First-principles data

Task: estimate the r2SCAN+U+rVV10 result for molysite (FeCl3).
Answer: largest atomic magnetic moment 4.06 Bohr magnetons, μ_0M_s 0.00 T and min(E_non-FM) − E_FM -4 meV per magnetic atom
As measured, it has an ordered moment of 4.3 μB (for Fe, 4.2 K, neutron diffraction).

Task: estimate the r2SCAN result for tetragonal CeNF [#129].
Answer: enthalpy of formation -2.8 eV atom⁻¹

Q: What does r2SCAN give for EuO [Fm-3m]?
A: The enthalpy of formation is -3.0 eV atom⁻¹.
As measured, it has a formation enthalpy of -592 kJ/mol, or -3.068 eV/atom (298 K).

Task: estimate the r2SCAN result for tetragonal YbY2O4Cl [#123].
Answer: net magnetic moment μ 0.0 μB/atom

Task: estimate the r2SCAN result for monoclinic CsMoP2Se7 [#5].
Answer: net magnetic moment μ 0.0 μB/atom

Task: estimate the PBE result for tetragonal Ba2InO3Cl [#129].
Answer: net magnetic moment μ 0.0 μB/atom

Task: estimate the r2SCAN result for CsBa2YPa2O9 [P-3m1].
Answer: volume per atom 17 Å^3/atom

Q: What does r2SCAN give for monoclinic Th7B2C3 [#10]?
A: The density ρ is 10.62 g/cc, the E_hull (compound itself excluded from the hull) is 25 meV/atom, the cohesive energy is 6.74 eV atom⁻¹ and the density of states at the Fermi energy is 0.77 per eV per atom.